Computed values

Crystal & Symmetry & Case & Theory & Remark & Result & experiment \\
\hline
hexagonal FeCo$_{9}$ & P-6m2, No. 187 & - & DFT (PBE) & - & cell parameter a 2.490 Å; cell length c 20.29 Å; mass density 8.939 g/cm³; mean nearest-neighbor separation 2.470 Å; minimum first-shell distance around Co 2.464 Å; distance from Co to its farthest first-shell neighbor 2.548 Å & - \\
monoclinic ZrSn$_{2}$Se$_{6}$ & C2/m, No. 12 & - & LAK & - & electron effective mass m* 1.26 mₑ & - \\
orthorhombic BaSrZr$_{2}$O$_{6}$ & Amm2, No. 38 & +3% shear deformation between [010] and [001] & optB86b-vdW & - & calculated lowest direct bandgap 3.665 eV & - \\
hexagonal Hf$_{5}$CuSn$_{3}$ & P6$_{3}$/mcm, No. 193 & uniaxially strained by +1.2% along [0001] & DFT (PBEsol) & - & near-Fermi-level density of states (DOS, window half-width ≈ 0.4 eV) 0.716 states/eV per atom; E(ε) − E(0) 1.808 meV atom⁻¹; stress along the uniaxial loading direction (positive for tension) 2.503 GPa & - \\
InBSb2 & R3m & - & r2SCAN meta-GGA & - & near-Fermi-level density of states (DOS, window half-width ≈ 0.2 eV) 0.135 states/eV per atom & - \\
cubic perovskite lithium barium fluoride & - & +1.5% shear deformation between [110] and [001] & GW (G0W0@PBE) & - & calculated band gap 9.84 eV & unstrained LiBaF3 (Pm-3m): optical gap = 10.08 eV (single crystal, VUV absorption edge) \\
rhombohedral PbSi$_{5}$N$_{8}$ & R-3m, No. 166 & ε$_{biax}$ = +4.5% in the (0001) plane & DFT (PBE) & - & E(ε) − E(0) 64.70 meV atom⁻¹; average in-plane stress (tensile positive) 22.09 GPa & - \\
ScFeS₃ (scandium iron sulfide) & No. 221 & - & r2SCAN meta-GGA & - & near-Fermi-level density of states (DOS, window half-width ≈ 0.2 eV) 0.719 states/eV per atom; spin polarization P close to the Fermi level -70.35 %; largest local spin magnetic moment μ$_{spin}$ 2.592 μB & - \\
NbRu3O8 & Cmmm & - & MACE-MPA-0 (machine-learned potential) & - & lowest optical phonon frequency at Γ (imaginary shown as negative) 89.26 cm⁻¹ & - \\
wurtzite zinc sulfide & P6$_{3}$mc, No. 186 & ε$_{biax}$ = -2.4% in the (0001) plane & Stillinger-Weber (force field) & - & E(ε) − E(0) 9.975 meV atom⁻¹; average in-plane stress (tensile positive) -4.023 GPa & - \\
Cu3HgC & Pm-3m & +2.4% biaxial strain in the (001) plane, other dimensions held & MACE-MPA-0 (machine-learned potential) & - & E(ε) − E(0) 10.99 meV atom⁻¹; average in-plane stress (tensile positive) 5.322 GPa & - \\
SnGeO2 & Imma & - & SCAN & doubtful: it includes the strain energy of another functional's geometry & E$_{f}$ -1.25 eV atom⁻¹ & - \\
trigonal GeSSe & P3m1, No. 156 & - & PBE+D3(BJ) & - & arithmetic mean of the Voigt and Reuss shear moduli 22.28 GPa; Young's modulus (Voigt–Reuss–Hill average) 56.34 GPa; elastic stiffness constant C$_{11}$ 124.0 GPa; elastic stiffness constant C$_{12}$ 40.85 GPa; elastic stiffness constant C$_{13}$ 16.72 GPa; elastic stiffness constant C$_{33}$ 36.08 GPa & - \\
rock-salt tin telluride & - & ε$_{biax}$ = -2% in the (001) plane & DFT (PBEsol) & - & mass density 6.842 g/cm³; mean nearest-neighbor separation 3.082 Å; minimum first-shell distance around Sn 3.082 Å; distance from Sn to its farthest first-shell neighbor 3.147 Å; perpendicular strain ε$_{⊥}$ along the (001) normal 0.061 % & unstrained SnTe (cubic, Fm-3m): density = 6.45 g/cm³ \\
rhombohedral Mn$_{2}$Ni$_{4}$CdSi & R-3m, No. 166 & - & SevenNet-l3i5 (machine-learned potential) & without LO-TO splitting & highest optical phonon frequency at Γ 344 cm⁻¹ & - \\
cubic Ni$_{2}$InSb & Fm-3m, No. 225 & at a pressure of 6 GPa & DFT (PBEsol) & - & calculated band gap 0.00 eV & - \\
TaSnS$_{2}$Se$_{2}$ & - & free-standing 2D crystal & DFT-LDA & - & mean nearest-neighbor separation 2.504 Å; thickness t measured between outermost atomic centres 3.116 Å; cell parameter a 3.526 Å; b 6.526 Å; average Ta-site bond length (6 nearest neighbors) 2.509 Å & - \\
monoclinic Pt$_{3}$Ga$_{2}$Sn$_{2}$ & Cm, No. 8 & - & DFT (PBE) & - & mass density 11.63 g/cm³; mean nearest-neighbor separation 2.632 Å; cell parameter a 12.44 Å; b 4.070 Å; cell length c 5.504 Å; cell angle beta (conventional cell) 99.71 degrees & - \\
hexagonal MgS$_{2}$ & P6$_{3}$/mmc, No. 194 & - & DFT (PBE) & - & average volume per atom 20.9 Å3/atom & - \\
hexagonal Ta$_{6}$AlSiC$_{4}$ & P-6m2, No. 187 & - & DFT (PBE) & - & average volume per atom 13.2 Å3/atom & - \\
trigonal GeSi$_{2}$ & P-3m1, No. 164 & uniaxially strained by +2.4% along [1-100] & DFT (PBE) & - & calculated band gap 0.41 eV & - \\
hexagonal Si$_{3}$As$_{4}$ & P6$_{3}$/m, No. 176 & - & DFT (PBE) & - & mass density 3.567 g/cm³; mean nearest-neighbor separation 2.406 Å; cell parameter a 10.23 Å; cell length c 3.945 Å; average As-site bond length (3 nearest neighbors) 2.419 Å & - \\
tetragonal SiGe$_{2}$N$_{4}$ & I-42d, No. 122 & ε$_{biax}$ = -1.5% in the (001) plane & PBEsol+D3(BJ) & - & calculated band gap 2.80 eV & - \\
hexagonal Ta$_{4}$MnS$_{8}$ & P6$_{3}$/mmc, No. 194 & - & DFT (PBEsol) & not the ground state & near-Fermi-level density of states (DOS, window half-width ≈ 0.4 eV) 0.383 states/eV per atom; spin polarization P close to the Fermi level 25.30 %; largest local spin magnetic moment μ$_{spin}$ 3.200 μB & Mn0.25TaS2 (alloy): ordered moment = 4.2 μB (for Mn, 4.2 K) \\
h-boron nitride & - & at a pressure of 4.5 GPa & rev-vdW-DF2 & - & calculated band gap 3.03 eV & BN (hexagonal, P63/mmc) at ambient pressure: band gap = 6.0 eV \\
orthorhombic AuCuSn$_{8}$ & C222, No. 21 & - & DFT (PBE) & - & distance from Sn to its farthest first-shell neighbor 3.131 Å & - \\
rhombohedral InFeO$_{3}$ & R3c, No. 161 & ferromagnetic (0001) planes stacked antiferromagnetically & DFT (PBE) & - & magnetization M 0.00 μB per atom & - \\
hexagonal ZrTi$_{5}$ & P-6m2, No. 187 & +3% strain along [11-20], no Poisson relaxation & DFT-LDA & - & calculated band gap 0.00 eV & - \\
monoclinic SrBaMg$_{4}$Sb$_{4}$ & P2/m, No. 10 & - & PET-OMat-S (machine-learned potential) & - & arithmetic mean of the Voigt and Reuss shear moduli 23.83 GPa; Young's modulus (Voigt–Reuss–Hill average) 58.86 GPa; isotropic Poisson ratio (VRH) 0.235; longitudinal wave speed c$_{L}$ in a polycrystal 4.049 km s⁻¹; speed of sound (shear waves, polycrystal) 2.383 km s⁻¹; elastic-constant Debye temperature T$_{D}$ 247.6 K & - \\
tetragonal Sc$_{2}$GaN$_{3}$ & I4/mmm, No. 139 & - & r2SCAN meta-GGA & - & compression modulus 210 GPa & - \\
tetragonal ordered Ga$_{0.5}$In$_{0.5}$N & P4/nmm, No. 129 & - & DFT (PBE) & - & mass density 7.649 g/cm³; mean nearest-neighbor separation 2.114 Å; cell parameter a 3.213 Å; cell length c 8.942 Å; average Ga-site bond length (6 nearest neighbors) 2.214 Å & - \\
monoclinic ordered Ga$_{0.5}$Al$_{1.5}$O$_{3}$ & Cm, No. 8 & - & DFT (PBEsol) & - & average volume per atom 9.7 Å3/atom & - \\